Calculated properties

crystal & space group & case & lab value & theory & remark & result \\
\hline
PtCrO$_{2}$ & C2/m, No. 12 & - & - & MACE-MPA-0 (machine-learned potential) & doubtful & volume 12 Å³ per atom \\
CuBSe$_{2}$ & P3m1, No. 156 & - & - & DFT (PBE) & without LO-TO splitting & highest Γ-point phonon frequency 642 1/cm \\
defect chalcopyrite cadmium gallium selenide & I$\bar{4}$, No. 82 & -3% (001) biaxial strain & unstrained CdGa2Se4 (I-4): electron mass = 0.14 m_e (single crystal, 13 K, analysis of measured exciton spectra) & rSCAN & - & conduction-band effective mass 0.16 m0 \\
KYPt2Bi2 & Pmm2 & - & - & PET-MAD-S 1.6 (machine-learned potential) & - & formation enthalpy -0.5 eV/atom \\
Ga2AlP3 & P3m1 & - & - & PBE+SOC & - & computed minimum vertical band gap 1.786 eV \\
zirconium silicate & I4$_{1}$/amd, No. 141 & +1.5% (100) biaxial strain, out-of-plane dimension fixed & - & HSE06@PBE & - & computed minimum vertical band gap 6.989 eV \\
SrCa$_{2}$F$_{6}$ & I4/mmm, No. 139 & - & - & DFT (PBEsol) & - & relative permittivity ε$_{r}$ (electronic contribution, averaged over directions) 2.274; static refractive index n(0) averaged over directions 1.508; Δn (n$_{e}$ − n$_{o}$) 0.002 \\
KNaAl$_{2}$Te$_{4}$ & I422, No. 97 & uniaxially strained by +1.5% along [001] & - & DFT (PBEsol) & - & unit-cell edge length a 8.294 angstrom; c-axis lattice parameter 6.946 angstrom; ρ 4.355 g/cm3; average nearest-neighbor distance 2.859 angstrom; shortest bond length from Te to its first coordination sphere 2.654 angstrom; distance from tellurium to the furthest atom in its first coordination sphere 2.654 angstrom \\
KLaO$_{2}$ & R$\bar{3}$m, No. 166 & +3.6% (10$\bar{1}$0) biaxial strain & - & DFT (PBE) & - & conduction-band effective mass 0.48 m0 \\
alpha-Sn & Fd-3m & at 3 GPa & Sn (α (diamond cubic), Fd-3m) at ambient pressure: bulk modulus = 42.6 GPa & GFN1-xTB (tight binding) & - & incompressibility 71 GPa \\
TaCo$_{2}$ & Fd$\bar{3}$m, No. 227 & -1% (111) biaxial strain & - & r2SCAN meta-GGA & - & mean density of states in a window of roughly ±0.2 eV centred on E$_{F}$ 0.870 states/eV per atom; spin polarization around the Fermi energy 11.44 %; largest atomic spin magnetic moment 1.424 μ_B \\
Fe$_{2}$PCl & - & two-dimensional (2D) nanosheet & - & DFT (PBEsol) & - & mean density of states in a window of roughly ±0.2 eV centred on E$_{F}$ 0.740 states/eV per atom; spin polarization around the Fermi energy -2.69 %; largest atomic spin magnetic moment 2.158 μ_B \\
TiTa & I4$_{1}$/amd, No. 141 & - & - & DFT (PBEsol) & - & ρ 11.15 g/cm3; average nearest-neighbor distance 2.808 angstrom; unit-cell edge length a 6.481 angstrom; c-axis lattice parameter 6.492 angstrom; average Ta-site bond length (8 nearest neighbors) 2.808 angstrom \\
BeTeO4 & I-4 & - & - & B3LYP & - & computed minimum vertical band gap 4.885 eV \\
CsPbClI$_{2}$ & Pmmm, No. 47 & - & - & DFT (PBEsol) & - & computed VBM–CBM gap 2.3 eV \\
Ti2NbMoC4 & R3m & - & - & DFT (PBE) & - & mean density of states in a window of roughly ±0.2 eV centred on E$_{F}$ 0.392 states/eV per atom \\
FeNiB2 & I-4m2 & +1.2% biaxial strain in the (100) plane & - & vdW-DF-C09 & - & magnetic moment per atom 0.3 Bohr magnetons per atom \\
TaCu & R$\bar{3}$m, No. 166 & - & - & WC & - & mean density of states in a window of roughly ±0.2 eV centred on E$_{F}$ 0.764 states/eV per atom; average v$_{F}$ 5.397 10⁵ m/s \\
GePbCSn & R3m, No. 160 & - & - & DFT (PBEsol) & - & volume 22 Å³ per atom \\
In$_{5}$N$_{2}$Sb$_{3}$ & I$\bar{4}$m2, No. 119 & +1.6% (001) biaxial strain, out-of-plane dimension fixed & - & revPBE+D3(BJ) & - & mean density of states in a window of roughly ±0.2 eV centred on E$_{F}$ 0.369 states/eV per atom \\
Na$_{2}$InSn & F$\bar{4}$3m, No. 216 & - & - & PBEsol+D3(BJ) & - & formation enthalpy -0.2 eV/atom \\
Zn3GaPAs2 & P-6m2 & on the lattice of Zn3InPAs2 & - & DFT (PBEsol) & - & computed VBM–CBM gap 0.0 eV \\
ordered Cd$_{0.5}$Zn$_{0.5}$S & P$\bar{4}$m2, No. 115 & - & - & DFT (PBE) & - & directionally averaged hole effective mass (harmonic mean) 0.318 m0 \\
Cr3GaO & Pm-3m & at 15 GPa & - & DFT (PBE) & - & volume 11 Å³ per atom \\
ThReB4 & Cmmm & -1% biaxial strain in the (001) plane & - & r2SCAN meta-GGA & - & distance from rhenium to the furthest atom in its first coordination sphere 2.694 angstrom; out-of-plane strain normal to (001) 0.570 % \\
ordered CdS$_{0.8}$Se$_{0.2}$ & Cm, No. 8 & - & - & r2SCAN meta-GGA & - & average Cd-site bond length (4 nearest neighbors) 2.570 angstrom \\
HfSnS$_{4}$ & P$\bar{3}$m1, No. 164 & +0.8% (0001) biaxial strain & - & PBE+D3(BJ) & - & strain energy E$_{s}$ 1.335 meV/atom; mean in-plane stress σ$_{∥}$ (positive = tensile) 1.266 GPa \\
AuPdSn$_{2}$ & P3m1, No. 156 & - & - & PET-OMat-S (machine-learned potential) & - & volume 22 Å³ per atom \\
L12 LuAl$_{3}$ & - & - & - & MACE-MPA-0 (machine-learned potential) & - & volume 18 Å³ per atom \\
MgZn$_{2}$ & C2/c, No. 15 & - & MgZn2 (P63/mmc): volume = 16.23 Å³/atom (diffraction) & PET-OMAD-S (machine-learned potential) & - & volume 16 Å³ per atom \\
TaNbSe8 & P422 & - & - & MACE-MPA-0 (machine-learned potential) & - & single-crystal elastic constant C44 28.30 GPa \\
MoW3Si8 & C2/m & - & - & DFT (PBE) & - & mean density of states in a window of roughly ±0.4 eV centred on E$_{F}$ 0.135 states/eV per atom \\